Compound & Space group & experimental value & Functional & Volume [Å3/atom] \\
\hline
Lu2Ba3O6 & #139 & - & DFT-r2SCAN & 18.0 \\
Pb2GeSe3 & #12 & - & DFT-r2SCAN & 27.1 \\
V3Te & #223 & - & DFT-r2SCAN & 14.6 \\
V5S4 & #87 & volume 14.47 Å³/atom (diffraction) & MACE-MPA-0 (machine-learned potential) & 14.1 \\
Mo3Ti4 & #166 & - & SevenNet-l3i5 (machine-learned potential) & 16.1 \\
Sn2MnZr6 & #189 & - & DFT-HSE06 & 21.4 \\
Pd3MoSe8 & #148 & - & SevenNet-l3i5 (machine-learned potential) & 20.3 \\
ZrO2I2 & #2 & - & r²SCAN+D3(BJ) & 26.9 \\
Rh2MoTi3 & #164 & - & DFT-r2SCAN & 14.9 \\
Zn2BeS3 & #44 & - & r²SCAN+D3(BJ)-ATM & 17.5 \\
NbTa2P & #63 & - & PET-OMAD-S (machine-learned potential) & 16.1 \\
InVTiC & #186 & - & MACE-MPA-0 (machine-learned potential) & 14.3 \\